First-principles data

ZnSe2 in Pa-3 (on the lattice of CdSe2) was studied in WC, where its bulk elastic modulus equals 33 GPa.
AlRu₂Ta in P4/mmm was studied in PET-OMat-S (machine-learned potential), where its bulk elastic modulus equals 219 GPa.
WP in I4₁md was studied in DFT-PBE, where its bulk elastic modulus equals 242 GPa.
TiMoAl4 in Amm2 was studied in PET-OMAD-S (machine-learned potential), where its bulk elastic modulus equals 120 GPa.
galena (PbS) was studied in SevenNet-0 (machine-learned potential), where its bulk elastic modulus equals 50 GPa. As measured, PbS (Fm-3m) has a bulk modulus of 51 GPa (alpha, rock salt (B1), angle-dispersive powder XRD in DAC).
Within DFT-PBE, Nb₂CN in P4/mmm is found to have a bulk elastic modulus of 305 GPa.
Hf2W5N7 in C2/m was studied in PET-OMAD-S (machine-learned potential), where its bulk elastic modulus equals 305 GPa.
HfZr2MoN4 in C2/m was studied in PET-OMat-S (machine-learned potential), where its bulk elastic modulus equals 254 GPa.
Within DFT-PBEsol, HfMoN in P3m1 is found to have a bulk elastic modulus of 242 GPa.
Within SevenNet-0 (machine-learned potential), MgCdNF in P3m1 is found to have a bulk elastic modulus of 67 GPa.
Within MACE-MPA-0 (machine-learned potential), Ga₄PN₃ in P-43m is found to have a bulk elastic modulus of 94 GPa.
Within DFT-PBEsol, TiSrO₃ in Pm-3m (constrained to the SrFeO₃ lattice) is found to have a bulk elastic modulus of 258 GPa. Experimentally, unstrained TiSrO3 (Pm-3m) has a bulk modulus of 174.1 GPa (adiabatic).